Calculated properties

Compound, Symmetry, Case, Functional, Remark, Result, observed
CoNi2Al3, P4/mmm, -, MEAM (force field), doubtful: it relaxed to a cell whose proportions differ from the given one's by over 8%, volume 11.9 Å³/atom, -
face-centered cubic Pd, -, -, optB88-vdW, -, volume 15.3 Å³/atom, volume 14.71 Å³/atom (diffraction)
tetragonal SrSnO3, I4/mcm, "+2.25% uniaxial strain along [001], other dimensions held", PET-OMat-S (machine-learned potential), -, "energy relative to the unstrained cell 5.443 meV/atom; uniaxial stress, positive in tension 5.444 GPa", -
monoclinic sodium vanadium fluoride (Na2VF6), No. 12, -, r2SCAN meta-GGA, doubtful: it includes the strain energy of another functional's geometry, formation energy -3.10 eV/atom, -
orthorhombic platinum antimonide (PtSb4), No. 68, keeping the PtPb4 lattice, DFT-LDA, -, density of states within about 0.2 eV of the Fermi level 0.588 states/eV per atom, -
h-BN, -, -, PET-MAD-S 1.6 (machine-learned potential), doubtful: it includes the strain energy of another functional's geometry, energy relative to the P-6m2 structure 6.73 meV/atom, -
orthorhombic Sr2PtO2S2, No. 44, -, DFT (PBE), -, lattice constant a 4.126 Å; lattice constant b 4.607 Å; lattice constant c 14.16 Å; density 5.758 g/cm³; mean distance to the nearest neighbour 2.283 Å; shortest distance from O to its first shell of neighbours 2.039 Å, -
Pt, Fm-3m, -, CHGNet 0.3.0 (machine-learned potential), -, shear modulus (Hill average) 27.42 GPa; Young's modulus (Hill average) 79.19 GPa; elastic constant C11 256.4 GPa; elastic constant C12 226.6 GPa; elastic constant C44 41.24 GPa; Poisson's ratio (Hill average) 0.444, "shear modulus 61 GPa (fcc, commercial purity), Young's modulus 168 GPa (isotropic), C11 346.7 GPa (fcc, 298 K), C12 250.7 GPa (cubic, single crystal), C44 77 GPa (extrapolated to 0 K), Poisson's ratio 0.39"
CaWO4, I41/a, -2% biaxial strain in the (001) plane, DFT (PBE), doubtful, energy relative to the unstrained cell 5.874 meV/atom, -
Pb2LaNbO6, Pmm2, -, DFT-LDA, -, density 7.478 g/cm³; mean distance to the nearest neighbour 2.067 Å; lattice constant a 3.932 Å; lattice constant b 7.871 Å; lattice constant c 5.325 Å; mean distance from the La site to its 6 nearest neighbours 2.429 Å, -
orthorhombic La-Hf-Zr compound LaHf2Zr, No. 25, -, PET-OMat-S (machine-learned potential), without LO-TO splitting, highest zone-center phonon frequency 134 cm-1, -
GeSb2Te4, -, two-dimensional crystal, DFT (PBE), doubtful, ionization energy 4.58 eV, -